* CsCl-type AsLa: r2SCAN+rVV10 average volume per atom 26 Å3/atom [observed: AsLa (Fm-3m): volume = 29.09 Å³/atom (diffraction)]
* triclinic Ba3Cu2Ge2Li2MgS12Si [P1]: r²SCAN magnetic moment 0.0 Bohr magnetons per atom
* monoclinic As4Cu4S3SeSi4 [Pm], H interstitial (H_i): r2SCAN, against HSE06's band edges donor ionisation energy (EC − ED) 0.83 eV, deepest defect transition level, from the nearer of the VBM and CBM 0.32 eV, defect acceptor level above the valence band edge 0.32 eV, formation energy of H_i⁺ at the VBM 1.50 eV
* orthorhombic As3BGa2 [Cmc21]: r²SCAN average volume per atom 19 Å3/atom
* triclinic Hf3MoO9 [P-1]: r²SCAN density 8.43 g/cm^3, formation energy ΔEcp relative to the most competing phases 49 meV atom⁻¹, E_coh 7.09 eV per atom
* Sc2RhIn [Fm-3m]: r²SCAN density 6.60 g/cm^3, formation energy ΔEcp relative to the most competing phases 132 meV atom⁻¹, E_coh 4.65 eV per atom, total density of states (TDOS) at EF 0.55 per eV per atom
* monoclinic AsRu6Ta6Te23 [Cm]: r²SCAN density 7.97 g/cm^3, formation energy ΔEcp relative to the most competing phases 19 meV atom⁻¹, E_coh 4.30 eV per atom, total density of states (TDOS) at EF 0.19 per eV per atom
* K4Bi2S [C2/m]: r2SCAN+rVV10 formation energy -0.8 eV per atom
* CuSiB6 [Cmce]: HSE06 calculated bandgap energy 1.6 eV
* Cu16Mg8RuSi7Se24S8 [Cm]: r2SCANh average volume per atom 21 Å3/atom
* beta-BeO: HSE06 calculated bandgap energy 9.1 eV [observed: BeO (P63mc): band gap = 10.6 eV]
* orthorhombic RhSiTi [Pnma], (013) surface: r²SCAN work function φ 4.4 eV
* rhombohedral Mn4Ni4O24TaTi7 [R3], neutral O vacancy (V_O): r²SCAN change in total cell magnetization due to one vacancy 0.00 μB
* triclinic As24BeMg11Si11Sn [P1], (22-1) surface: r²SCAN (remark: may be polar) surface energy 0.8 J m⁻²
* triclinic Pd30Rh6Te23 [P1]: r²SCAN formation energy -0.3 eV per atom
* monoclinic CGe2Sc6Se3 [C2/m]: r²SCAN B0 87 GPa
* Hf4Ge7MoF32 [Pm], (001) surface: r2SCAN+rVV10 surface energy 0.1 J m⁻²
* monoclinic Cs3I9Y2 [C2/c]: r²SCAN formation energy -1.7 eV per atom
* orthorhombic AlCuMgRb2Te4 [C222]: HSE06 calculated bandgap energy 2.3 eV
* rhombohedral BF7Hg2 [R-3]: HSE06+D3 formation energy -2.1 eV per atom
* MgSc4(SH)2S6 [Imm2], (110) surface: r²SCAN E_vac − E_VBM 6.1 eV
* cubic Au2CaTm [Fm-3m]: r²SCAN (remark: 4f moments left out) magnetic moment 0.0 Bohr magnetons per atom
* Cs2CaHgF6 [Fm-3m]: r2SCAN+rVV10 B0 61 GPa
* orthorhombic GePt2Si [Pmc21]: r²SCAN average volume per atom 16 Å3/atom